At the hybrid DFT (HSE06) level, Fe2SiO4 [Pnma, no. 62] shows a bulk modulus in HSE06 of 136 GPa, a shear modulus in HSE06 of 44.7 GPa and a Young's modulus in HSE06 of 121 GPa. When Fe2SiO4 (Pnma) is measured, the bulk modulus is 137.33 GPa (fayalite, 298 K, isothermal), the shear modulus is 50.8 GPa (fayalite, single crystal, 300 K, Hashin-Shtrikman average of single-crystal moduli, resonance) and the Young's modulus is 141 GPa (296 K, from the bulk modulus and Poisson's ratio measured by Chung). At the hybrid DFT (HSE06) level, V3MoO6 [R3, no. 146] shows a bulk modulus in HSE06 of 225 GPa, a shear modulus in HSE06 of 74 GPa and a Young's modulus in HSE06 of 201 GPa. At the hybrid DFT (HSE06) level, BaTe3 [P-421m] shows a bulk modulus in HSE06 of 26 GPa, a shear modulus in HSE06 of 17 GPa and a Young's modulus in HSE06 of 43 GPa. At the HSE06+D3 level, ordered Mg0.25Cd0.5Zn0.25Te [I-4, no. 82] shows a bulk modulus in HSE06 of 47 GPa, a shear modulus in HSE06 of 16 GPa, a Young's modulus in HSE06 of 42 GPa, a mean sound speed of 1.905 km/s and a shear modulus of the softest plane and direction of 9.1 GPa. At the HSE06+D3 level, ordered AgAlTe1.5S0.5 [C2, no. 5] shows a bulk modulus in HSE06 of 55 GPa, a shear modulus in HSE06 of 17 GPa, a Young's modulus in HSE06 of 47 GPa, a mean sound speed of 2.038 km/s and a shear modulus of the softest plane and direction of 9.6 GPa. At the HSE06+D3 level, ScInTe3 [Cmc21, no. 36] shows a bulk modulus in HSE06 of 31.8 GPa, a shear modulus in HSE06 of 18 GPa and a Young's modulus in HSE06 of 45 GPa. According to hybrid DFT (HSE06), Ba2Sr2Bi2O [I4/mmm, no. 139] has a bulk modulus in HSE06 of 37.8 GPa, a shear modulus in HSE06 of 25 GPa and a Young's modulus in HSE06 of 61 GPa. At the HSE06+D3 level, LiInTe2 [I-42d, no. 122] shows a bulk modulus in HSE06 of 32 GPa, a shear modulus in HSE06 of 12 GPa, a Young's modulus in HSE06 of 33 GPa, a mean sound speed of 1.747 km/s and a shear modulus of the softest plane and direction of 7.4 GPa.